Benchmark for BaYb2CoO5 (Pnma)

Volume. Calculations give 13.37 Å³/atom with r²SCAN+U. Experiment gives 13.37 Å³/atom (diffraction) and 13.40 Å³/atom (diffraction).